DFT results

At the PBE+D3 level, GaLu2InO6 in R3 shows a formation energy of -2.6 eV/atom. At the SevenNet-0 (machine-learned potential) level, In10Ta9Hf3 in C2/m shows a bulk modulus of 123 GPa. According to r²SCAN, K4ICl3 in Pm-3m has a lattice constant a of 6.552 Å. According to GGA-PBEsol, a neutral Sn vacancy defect (next to 4 Au and 2 Cu) in Sn6CuAu5 in C2/m (simulation box of 36 atoms) has a mean outward shift of the defect site's first shell of neighbours of 0.030 Å and a largest shift of a host atom of 0.130 Å. According to r²SCAN, a neutral Ga antisite on the Al site in AlGaTi2 in Cmmm (simulation box of 32 atoms) has a density of states within about 0.4 eV of the Fermi level of 0.721 states/eV per atom. According to LDA, the (100) surface of W3Ge2Si4 in C2/m (17.8 Å film) has a mean distance to the nearest neighbour of 2.537 Å, a distance between the film's outermost nuclei of 17.09 Å and a shortest distance between two atoms of 2.395 Å. According to r²SCAN, a neutral Ga interstitial in Al4GaInAs6 in P2 (24-atom supercell, referenced to the pure elements) (remark: doubtful) has a formation energy of 3.3 eV. According to r²SCAN+rVV10, a 2D form of In4TeSeS2 in Cm (1-layer) has a theoretical band gap of 1.8 eV. When GeSe (orthorhombic layered, Pnma) is measured, the ionisation energy is 5.48 eV (XPS). According to RPBE, a 2D form of alpha-germanium selenide (layer count 3) has an ionization potential of 4.5 eV. According to PBE+D3(BJ), the (11-20) surface of MgHgSeTe in R3m (13.5 Å thick film) has a theoretical smallest direct gap of 1.208 eV. At the LDA level, the (100) surface of GeSc2SeTe3 in Imm2 (8.7 Å film) (remark: doubtful: it includes the strain energy of another functional's geometry) shows a surface energy of 0.3 J/m2. According to optB86b-vdW, vanadium incorporated on the Ti sublattice in Ti2CN in R-3m (1 out of 14) has a density of states within about 0.4 eV of the Fermi level of 0.337 states/eV per atom. At the GGA-PBEsol level, AlCu2Ag2 in I4mm shows a lowest optical phonon at the zone centre (negative if imaginary) of 95.99 cm⁻¹. At the PBE0@PBE level, a 2D form of alpha-tellurium monoiodide in P-1 (1-layer) shows an electron affinity of 4.0 eV. According to GGA-PBEsol, As incorporated on the Ge sublattice in Ti2GeSi3 in C2221 (1 out of 4) has a substitution energy of -0.3 eV. At the GGA-PBE level, a neutral Sc vacancy defect (site 2 of 2) in InScN2 in C2/m (simulation box of 24 atoms) shows a mean outward shift of the defect site's first shell of neighbours of 0.171 Å and a largest shift of a host atom of 0.185 Å. At the GGA-PBEsol level, ThCoAu in P63/mmc shows a magnetic moment of 0.3 μB/atom. When bulk CdCl2 (R-3m) is measured, the band gap is 6.4 eV (single crystal, near-normal-incidence reflectance). At the r²SCAN level, the (001) surface of CdCl2 (cadmium chloride) in Pnnm (9.7 Å thick film) shows a theoretical smallest direct gap of 3.115 eV. At the PET-OMat-S (machine-learned potential) level, the (010) surface of Al4P3As in Cm (3.9 Å thick film) shows a surface energy of 0.7 J/m2. At the GGA-PBE level, the (101) surface of CuO (cupric oxide) in P42/mmc (7.7 Å thick film) shows a surface energy of 0.6 J/m2. According to LDA, the (110) surface of B2 cesium iodide (15.9 Å thick film) (remark: doubtful: it includes the strain energy of another functional's geometry) has a surface energy of 0.2 J/m2. According to GGA-PBE, Nb incorporated on the W sublattice (6-fold site) in Ti2W2C3Si in P-3m1 (doped with 25% niobium) has a density of states within about 0.4 eV of the Fermi level of 0.374 states/eV per atom. At the HSE level, GaZnPS in R3m shows a theoretical widest gap near the Fermi level of 2.798 eV and a theoretical gap between filled and empty levels of 2.798 eV. According to r²SCAN, a neutral Se vacancy defect in ZrSSe in Imma (simulation box of 24 atoms) has a mean outward shift of the defect site's first shell of neighbours of 0.319 Å and a largest shift of a host atom of 0.365 Å. At the GGA-PBE level, the (100) surface of Ir2LaSi2 in I4/mmm (6.2 Å thick film) shows a density of states within about 0.2 eV of the Fermi level of 0.624 states/eV per atom. At the GGA-PBE level, a 2D form of Ta2PtS2Se4 (remark: doubtful) shows a work function of 5.3 eV. According to MACE-MPA-0+D3(BJ) (machine-learned potential), a 2D form of YLaGeI2 in R3m (layer count 2) has a cleavage energy of 0.3 J/m2. At the r²SCAN level, Ni incorporated on the Co sublattice (next to 9 Co and 3 Ru) in Co3Rh2Ru in P3m1 (doped with 16.7% nickel) shows a density of states within about 0.4 eV of the Fermi level of 1.084 states/eV per atom, a spin polarisation near the Fermi level of -23.75 %, a net spin moment of the cell of 10.88 μB and a largest spin moment on one atom of 2.016 μB. According to GGA-PBE, the (001) surface of Al2Cu in C2/m (4.5 Å film) has a mean distance to the nearest neighbour of 2.645 Å, a distance between the film's outermost nuclei of 2.491 Å and a shortest distance between two atoms of 2.629 Å. At the LDA level, the (100) surface of CdSiO3 (cadmium metasilicate) in C2/m (6.7 Å thick film) shows an ionization potential of 7.4 eV. At the r²SCAN+rVV10 level, Sn2S3Se in Pm (remark: doubtful) shows a hole mass (harmonic mean over directions) of 0.736 m_e. According to optB88-vdW, Ge incorporated on the Si sublattice in tetragonal tungsten disilicide in I4/mmm (1 out of 18) (remark: doubtful: it includes the strain energy of another functional's geometry) has a substitution energy of 0.7 eV.